DFT results

PBEsol gives FeCoNi (Imm2) a unit cell dimension a of 2.445 Å, a lattice parameter b of 3.515 Å, a unit-cell edge length c of 7.457 Å, a crystallographic density Dx of 8.991 g/cm³, an average nearest-neighbor distance ⟨dNN⟩ of 2.445 Å and a minimum distance between any two atoms of 2.445 Å.
PBE gives CdHgSSe (P3m1) a unit cell dimension a of 4.307 Å, a unit-cell edge length c of 7.047 Å, a crystallographic density Dx of 6.220 g/cm³, an average nearest-neighbor distance ⟨dNN⟩ of 2.617 Å and a minimum distance between any two atoms of 2.596 Å.
PBEsol gives Cd2AsI (R3m) a unit cell dimension a of 4.469 Å and a unit-cell edge length c of 22.54 Å.
PBE predicts that Li16Nb2N8O (R-3) has a unit cell dimension a of 5.976 Å and a unit-cell edge length c of 25.45 Å. Experimentally, it has a = 5.984 Å (single crystal, single-crystal diffraction).
rev-vdW-DF2 predicts that Al substituting for Ge in Ge2As2Te5 (P-3m1) (1 in 8) has a unit cell dimension a of 4.141 Å, a unit-cell edge length c of 16.62 Å, an average bond length at the dopant site (6 nearest neighbors) of 2.888 Å and a ΔV_atom/V_atom of -0.697 %.
PBEsol gives LaMnSi2 (Cmcm) a unit cell dimension a of 4.107 Å, a lattice parameter b of 17.52 Å, a unit-cell edge length c of 3.992 Å, a crystallographic density Dx of 5.782 g/cm³, an average nearest-neighbor distance ⟨dNN⟩ of 2.538 Å and a minimum distance between any two atoms of 2.342 Å. In the lab, it shows a = 4.191, b = 17.68, c = 4.073 Å (powder X-ray diffraction, on the paper's own axes).
PBE gives As at the S position (AsS) in Cu2H2OS (Pm) (+0.8% biaxial strain in the (001) plane (indexed on the ordered cell), 1 in 4) a unit cell dimension a of 4.328 Å, a lattice parameter b of 3.790 Å, a unit-cell edge length c of 4.407 Å, an average nearest-neighbor distance at the doped site of 1.561 Å and a ΔV_atom/V_atom of 1.234 %.
r2SCAN+D3(BJ) predicts that Ga at the Sn position (GaSn) in ZrSnS2Se2 (P3m1) (1 in every 4 substituted) has a unit cell dimension a of 3.688 Å, a unit-cell edge length c of 12.15 Å, an average bond length at the dopant site (6 nearest neighbors) of 2.568 Å and a ΔV_atom/V_atom of -1.986 %.
PBE predicts that NaLuS2 (R-3m) has a unit cell dimension a of 3.906 Å and a unit-cell edge length c of 20.02 Å. In experiments on it, a = 3.891, c = 19.85 Å (300 K, diffraction).
PBE gives In2GaAs2Sb (Imm2) a unit cell dimension a of 4.387 Å, a lattice parameter b of 13.08 Å, a unit-cell edge length c of 6.208 Å, a crystallographic density Dx of 5.322 g/cm³, an average nearest-neighbor distance ⟨dNN⟩ of 2.592 Å and a minimum distance between any two atoms of 2.500 Å.
PBE predicts that a two-dimensional (2D) nanosheet of HfSn2S6 has a unit cell dimension a of 3.676 Å, a lattice parameter b of 9.801 Å, an average nearest-neighbor distance ⟨dNN⟩ of 2.575 Å, a thickness excluding van der Waals radii of 2.957 Å and an average distance from Hf to its 6 nearest neighbors of 2.575 Å.
LDA gives TaNbAsP (Imm2) a unit cell dimension a of 3.332 Å, a lattice parameter b of 3.388 Å and a unit-cell edge length c of 11.39 Å.
r²SCAN predicts that SiO2 (C2/c) has a unit cell dimension a of 8.920 Å, a lattice parameter b of 4.859 Å and a unit-cell edge length c of 8.695 Å.
PBE gives Si at the Al position (SiAl) (site 1 of 3) in ZnAl6 (R-3m) (1 in every 24 substituted) a unit cell dimension a of 2.858 Å, a unit-cell edge length c of 48.19 Å, an average bond length at the dopant site (12 nearest neighbors) of 2.829 Å and a ΔV_atom/V_atom of -0.422 %.
r²SCAN predicts that fluorite-type PtAl2 (Fm-3m) has a unit cell dimension a of 5.901 Å, a crystallographic density Dx of 8.050 g/cm³, an average nearest-neighbor distance ⟨dNN⟩ of 2.555 Å and a minimum distance between any two atoms of 2.555 Å. Measurements on it find a = 5.91 Å (fluorite, 298 K) and a density of 7.963 g/cm³ (X-ray).
PBE gives a two-dimensional (2D) nanosheet of Sb2Te3 (at an in-plane biaxial strain of -2%) a unit cell dimension a of 4.224 Å and a thickness excluding van der Waals radii of 7.551 Å.